{"formula": "CaMgGa2C6", "sg": "P6mm", "xc": "r2SCAN", "formation energy per atom [eV atom⁻¹]": -0.12}
{"formula": "Gd2SnI2", "sg": "#164", "xc": "HSE06+D3", "calculated VBM–CBM gap [eV]": 0.15}
{"formula": "KNbS2", "sg": "#194", "xc": "r2SCAN+rVV10", "net magnetic moment μ [μB/atom]": 0.00}
{"formula": "Fe2CoNi", "sg": "P4/mmm", "xc": "PBE", "largest local moment [μ_B]": 2.79, "spontaneous magnetization [T]": 2.01, "spin polarization ratio at the Fermi energy (absolute value) [%]": 77, "energy of the lowest non-ferromagnetic order relative to the ferromagnetic state [meV per magnetic atom]": 22}
{"formula": "MoS2: monolayer MoS2 with 2 O and 1 H added, and 1 Mo removed, structure 72cdde", "xc": "PBEsol", "energy relative to the starting structure [eV]": -4.29}
{"formula": "Al(CN)3(100) surface", "sg": "#225", "xc": "r2SCAN+rVV10", "VBM depth below vacuum [eV]": 8.05}
{"formula": "Ra7Ba25O32", "sg": "#221", "xc": "r2SCAN", "density ρ [g/cm3]": 6.57, "energy relative to competing phases [meV/atom]": 7, "atomization energy per atom [eV atom⁻¹]": 5.08}
{"formula": "KPtAl(001) surface", "sg": "#129", "xc": "r2SCAN+rVV10", "surface energy [J/m²]": 0.16}
{"formula": "LuRhPo(110) surface", "sg": "#216", "xc": "r2SCAN+rVV10", "surface energy [J/m²]": 1.16}
{"formula": "tetragonal yttrium oxychloride", "sg": "#129", "xc": "G0W0 from r2SCAN", "calculated E_g,dir − E_g (G0W0, no excitonic effects) [eV]": 0.03}
{"formula": "TlSbO2", "sg": "P21/m", "xc": "r2SCAN+rVV10", "mean atomic volume [Å³/atom]": 20.5}
{"formula": "MgPt7", "sg": "#225", "experiment": "formation enthalpy = -211.2 kJ/mol (powder, 298 K, solution calorimetry in liquid tin)", "xc": "PBE", "formation energy per atom [eV atom⁻¹]": -0.33}
{"formula": "lithium hexafluoroarsenate (LiAsF6)", "sg": "#84", "case": "(110)-oriented surface", "xc": "r2SCAN+rVV10", "surface energy [J/m²]": 0.20}
{"formula": "V-phase Ti4Ni4Si7(100) surface", "xc": "r2SCAN", "remark": "on (100), nearest to Ti", "r2SCAN activation energy for dissociation of adsorbed H2 [eV]": 0.16, "energy of the H2 dissociation transition state with the r2SCAN functional [eV]": -0.25}
{"formula": "crystal of CdTe grown under hydrogen at 10^0 bar, anion share 0.25 and a temperature of 1000 °C, with phosphorus doping of 10^17.2 per cm³", "xc": "r2SCAN", "base-10 logarithm of the hole concentration per cm³": 17.83, "acceptor energy level [eV]": 0.0498, "chemical-potential supersaturation [eV]": -1.10}
{"formula": "Al2SeS", "sg": "P2/m", "xc": "r2SCAN+D4", "net magnetic moment μ [μB/atom]": 0.00}